Calculated properties

revPBE+D3 predicts that cubic GdRh [No. 221] has a ΔE$_f$ of -0.78 eV per atom. In the lab, it shows a formation enthalpy of -140 kJ/mol (298 K, high temperature calorimetry).
DFT (LDA) gives orthorhombic TiOCl [No. 59] an isotropic modulus of rigidity of 35.0 GPa, an E$_{iso}$ of 83.9 GPa, an isotropic Poisson ratio ν of 0.199, a stiffness matrix element C11 of 163 GPa, a stiffness matrix element C12 of 4.9 GPa and a stiffness matrix element C13 of 18.3 GPa.
r2SCAN+D4 predicts that monoclinic Ca$_4$GdO(BO$_3$)$_3$ [No. 8] has an isotropic modulus of rigidity of 43.7 GPa, an E$_{iso}$ of 116 GPa, an isotropic Poisson ratio ν of 0.324, a stiffness matrix element C11 of 177 GPa, a stiffness matrix element C12 of 71.0 GPa and a stiffness matrix element C13 of 87.1 GPa.
r2SCANh gives ZrNiSn half-Heusler an isotropic modulus of rigidity of 84.3 GPa, an E$_{iso}$ of 210 GPa, an isotropic Poisson ratio ν of 0.243, a stiffness matrix element C11 of 265 GPa, a stiffness matrix element C12 of 71.1 GPa and a stiffness matrix element C13 of 71.1 GPa. Experiment gives it a shear modulus of 85 GPa (half-Heusler, isotropic polycrystal, printed as c44, RUS), a Young's modulus of 214 GPa (half-Heusler, polycrystal, RUS) and a Poisson's ratio of 0.249 (half-Heusler, polycrystal, RUS).
MS2 predicts that orthorhombic Cs$_2$CuCl$_4$ [No. 62] has a ΔE$_f$ of -1.53 eV per atom.
revPBE gives rock-salt RbCl [No. 225] a stiffness matrix element C33 of 22.9 GPa, a stiffness matrix element C44 of 5.3 GPa and a stiffness matrix element C66 of 5.3 GPa. In experiments on it, the C44 is 4.71 GPa (single crystal, 259 K).
DFT-PBEsol predicts that orthorhombic NaMnF$_3$ [No. 62] has a bulk modulus B of 64 GPa.
PET-MAD (a learned potential that was trained on r2SCAN), at its own relaxed structure and not DFT's predicts that rock-salt RbH [No. 225] has a ΔE$_f$ of -0.27 eV per atom. Measurements on RbH (Fm-3m) find a formation enthalpy of -52.3 kJ/mol (single crystal, 298 K).
r2SCAN, at 300 K with vibrations predicts that filled skutterudite LaRu$_4$P$_{12}$ has a mean atomic volume of 15.7 A^3/atom.
HSE06+D3 predicts that cubic CsSnCl$_3$ has a theoretical E$_{gap}$ of 1.14 eV. Measurements on it find a band gap of 2.83 eV (cubic perovskite, powder, 300 K, UV-visible diffuse reflectance).
r2SCAN-L gives tetragonal BaC$_2$ a lattice constant a of 4.353 Å and a cell parameter along the c axis of 7.207 Å. When BaC2 (I4/mmm) is measured, a = 4.4, c = 7.04 Å (CaC2 type).
DFT-HSE06 gives hcp Zn [P63/mmc] a lattice constant a of 2.642 Å and a cell parameter along the c axis of 5.065 Å. As measured, it has a = 2.665, c = 4.947 Å (hcp, 298 K).